Computed values

When As2Ga4PSb (space group P-4m2, tetragonal) is calculated with GGA-PBEsol (remark: without LO-TO splitting), the highest optical phonon frequency at Γ is 335 cm^-1.

We ran SevenNet-0 (machine-learned potential) on O6PbTeTi (space group P312, trigonal) and found that its E_form is -1.82 eV atom⁻¹.

When Ca2Ga2SrZn2 (space group R-3m, rhombohedral) is calculated with optB88-vdW (remark: doubtful: it includes the strain energy of another functional's geometry), the E_form is -0.42 eV atom⁻¹.

When Hf2TiPt9 (space group P-3m1) (-0.75% biaxial strain in the (0001) plane) is calculated with r2SCAN+rVV10, the average volume per atom is 15.4 Å³ per atom.

When ClTe (space group C2/m, monoclinic) is calculated with HSE06+D3(BJ), the E_form is -0.42 eV atom⁻¹.

We ran PBEsol+DMFT on Al3CoGe2Sc3 (space group P-62m, hexagonal) and found that its max. long-lived d moment (PM state) is 0.090 μ_B, its largest instantaneous d-shell magnetic moment is 1.377 μ_B and its effective mass enhancement is 1.066.

We ran PET-OMat-S (machine-learned potential) on Co2SnZn (space group Fm-3m, cubic) and found that its K_0 is 145 GPa.

We ran CAM-B3LYP on CaO (space group P63mc) and found that its computed minimum direct band gap is 8.303 eV. Experimentally, CaO (Fm-3m) has a smallest direct gap of 7.08 eV (assigned to Γ though others put the least direct gap at X, at an unstated temperature).

We ran GGA-PBEsol on Ni3InC (space group Pm-3m) and found that its average volume per atom is 11.2 Å³ per atom.

When TaC (space group Cmcm) is calculated with HSE06, the computed band gap is 0.00 eV.

We ran SevenNet-0 (machine-learned potential) on In2Al3As2Sb3 (space group R3m) (-4.5% biaxial strain in the (0001) plane) (remark: without LO-TO splitting) and found that its highest optical phonon frequency at Γ is 315 cm^-1.

We ran revTPSS on GaAl2As3 (space group Pmn21) (remark: doubtful: it includes the strain energy of another functional's geometry) and found that its E_form is -0.40 eV atom⁻¹.